First-principles data

Compound	Space group	Method	Remark	top zone-centre optical mode [1/cm]	experimental value
CoNiSi4	P4/mmm	SevenNet-0 (machine-learned potential)	without LO-TO splitting	368	-
BaAu2	P6/mmm	DFT (PBEsol)	without LO-TO splitting	112	-
SrBi2O6	P-31m	MACE-MPA-0 (machine-learned potential)	without LO-TO splitting	578	-
ZnO	F-43m	PBE+D4+U	without LO-TO splitting	396	ZnO (P63mc): highest zone-centre phonon = 552 cm⁻¹ (the silent B1 mode, at 10 K, by inelastic neutron scattering, on a single crystal)